AuLiCuPSe<sub>4</sub> [I-4], under uniaxial strain of +1.5% in the [001] direction, other dimensions fixed by HSE06 -> calculated VBM–CBM gap 1.38 eV
Au<sub>2</sub>In<sub>2</sub>BiSb [P-4m2], ε<sub>biax</sub> = +2% in the (001) plane by PET-OMat-S (machine-learned potential) -> lowest zone-center optical phonon frequency (negative if imaginary) 38.24 cm-1
Ruddlesden–Popper Cs<sub>3</sub>Cd<sub>2</sub>Cl<sub>7</sub> by r2SCAN+rVV10 -> mean atomic volume 31.0 Å³ per atom
LaNiAs [I4<sub>1</sub>md] by HSE06 -> density of states N(E) averaged over approximately E<sub>F</sub> ± 0.2 eV 0.245 states/eV per atom, Hill-averaged shear modulus G<sub>H</sub> 48.71 GPa, Hill-averaged Young's modulus 126.3 GPa, second-order elastic constant C<sub>11</sub> 180.3 GPa, second-order elastic constant C<sub>12</sub> 58.15 GPa, second-order elastic constant C<sub>13</sub> 66.02 GPa
K<sub>2</sub>OsZnC<sub>6</sub>N<sub>6</sub> [Fm-3m] by TASK -> onset of the high-absorption region (α ≥ 10/μm) 5.397 eV, power reflection coefficient at 589 nm 7.532 %, n at 589 nm 1.756, 589 nm extinction coefficient 0.000, n at 193 nm 1.921, 193 nm extinction coefficient 1.192
MgAl<sub>2</sub>O<sub>4</sub> [Imma] by PBEsol (remark: without LO-TO splitting) -> maximum zone-center phonon frequency (no LO-TO splitting) 749 cm-1; vs expt.: MgAl2O4 (cubic spinel, Fd-3m): highest zone-centre phonon 782 cm⁻¹ (single crystal, Raman spectroscopy)
B1 InP, uniaxial [111] strain of -0.75% by PBEsol -> density of states N(E) averaged over approximately E<sub>F</sub> ± 0.2 eV 0.528 states/eV per atom, avg. Fermi velocity v<sub>F</sub> 7.490 10⁵ m/s, elastic strain energy 0.342 meV atom⁻¹, uniaxial tensile stress (negative in compression) -0.702 GPa
CaCdYZn [P4mm] by r2SCAN -> density of states N(E) averaged over approximately E<sub>F</sub> ± 0.2 eV 0.632 states/eV per atom, avg. Fermi velocity v<sub>F</sub> 4.799 10⁵ m/s, direction-averaged Drude plasma frequency 4.449 eV, ab-plane unscreened plasma frequency 4.924 eV, ħω_p,c 3.299 eV, orientation-averaged ρλ product 14.20 10⁻¹⁶ Ω m²
LiRuF6 [R-3] by M11 -> total magnetic moment per atom 0.38 μ_B/atom
RbZnAs [P-6m2] by PBEsol (remark: doubtful: the gap is so narrow that the bands may be inverted) -> electron band mass 0.04 m_e
ScIn<sub>3</sub>Se<sub>4</sub>Te<sub>2</sub> [Cm] by r2SCAN (remark: doubtful: it includes the strain energy of another functional's geometry) -> ΔH<sub>f</sub> -0.86 eV/atom
Y<sub>2</sub>Sc<sub>2</sub>AlN<sub>5</sub> [R-3m] by RS-DDH -> calculated VBM–CBM gap 0.99 eV
TaVCo2Sb2 [P-4m2] by HSE06 -> mean atomic volume 17.0 Å³ per atom
stannite-type Cu<sub>2</sub>HgSiTe<sub>4</sub>, uniaxial [100] strain of +0.8% by r2SCAN -> lowest zone-center optical phonon frequency (negative if imaginary) 36.00 cm-1
RaSrMgMoO<sub>6</sub> [F-43m] by HSE06 -> electron band mass 1.05 m_e
Ta<sub>4</sub>AuC<sub>2</sub>P [P-6m2] by HSE06 -> density of states N(E) averaged over approximately E<sub>F</sub> ± 0.2 eV 0.323 states/eV per atom
Ba<sub>2</sub>AgAs [R-3m], at the lattice parameters of Ba<sub>2</sub>AgP by B1WC -> calculated smallest valence-to-conduction band gap at the same k-point 1.273 eV
Ti3Cd [P63/mmc] by LDA -> density of states N(E) averaged over approximately E<sub>F</sub> ± 0.2 eV 1.548 states/eV per atom
ScPtPd2 [P4/mmm], at 15 GPa by rev-vdW-DF2 -> calculated VBM–CBM gap 0.00 eV
AlB<sub>3</sub>P<sub>3</sub>As [Pm] by LDA -> ΔH<sub>f</sub> -0.16 eV/atom
Ta<sub>8</sub>Ni<sub>3</sub>C [P422], at the lattice parameters of Ta<sub>8</sub>Si<sub>3</sub>C by LDA -> density of states N(E) averaged over approximately E<sub>F</sub> ± 0.4 eV 0.880 states/eV per atom
ordered BaZrAs<sub>0.5</sub>P<sub>0.5</sub> [Imma] by PBEsol -> density of states N(E) averaged over approximately E<sub>F</sub> ± 0.4 eV 0.845 states/eV per atom
KIrSe<sub>2</sub> [P-3m1] by r2SCAN -> ΔH<sub>f</sub> -0.77 eV/atom
MgIr<sub>2</sub>Ga [P4/mmm], ε<sub>biax</sub> = -1.5% in the (100) plane by r2SCAN+rVV10 -> mean atomic volume 13.7 Å³ per atom